Simulation summary

Within PBEsol, HfIr6InB in No. 216 is found to have a net spin moment of 0.0 Bohr magnetons per atom.
Within r2SCAN+rVV10, PaAsSe in No. 129 is found to have a net spin moment of 0.0 Bohr magnetons per atom.
DyCo3B2 in No. 191 was studied in r²SCAN (remark: 4f moments left out), where its net spin moment equals 0.0 Bohr magnetons per atom. As measured, it has a saturation moment per atom of 1.267 μB (5 K, SQUID magnetometry).
LiZrSe2 in No. 227 was studied in r²SCAN, where its net spin moment equals 0.0 Bohr magnetons per atom.
Within vdW-DF-cx, rhenium sulfide selenide in No. 2 is found to have a net spin moment of 0.0 Bohr magnetons per atom.
TaW4Ru in No. 99 was studied in revTPSS, where its net spin moment equals 0.0 Bohr magnetons per atom.
Zn3Si4H4Br6 in P-3m1 was studied in r2SCAN+rVV10, where its net spin moment equals 0.0 Bohr magnetons per atom.
Within r2SCAN+rVV10, palladium disulfide in No. 15 is found to have a net spin moment of 0.0 Bohr magnetons per atom.
Sr3SbO in No. 221 was studied in r2SCAN+rVV10, where its net spin moment equals 0.0 Bohr magnetons per atom.
RbNaMgBr2Cl2 in No. 26 was studied in r²SCAN, where its net spin moment equals 0.0 Bohr magnetons per atom.
KLaAl4Si4 in No. 164 was studied in r²SCAN, where its net spin moment equals 0.0 Bohr magnetons per atom.
Ho2BeAl2B7 in No. 38 was studied in r²SCAN (remark: 4f moments left out), where its net spin moment equals 0.0 Bohr magnetons per atom.
rutile hafnia in No. 136 was studied in HSE06, where its net spin moment equals 0.0 Bohr magnetons per atom.
ordered InTe0.125S0.875 in No. 160 was studied in r2SCAN+rVV10, where its net spin moment equals 0.0 Bohr magnetons per atom.
Nb7Si2N10 in No. 194 was studied in r²SCAN (remark: the magnetic order is undecided), where its net spin moment equals 0.0 Bohr magnetons per atom.
Within r²SCAN, CaZn2Al2Ge2 in No. 164 is found to have a net spin moment of 0.0 Bohr magnetons per atom.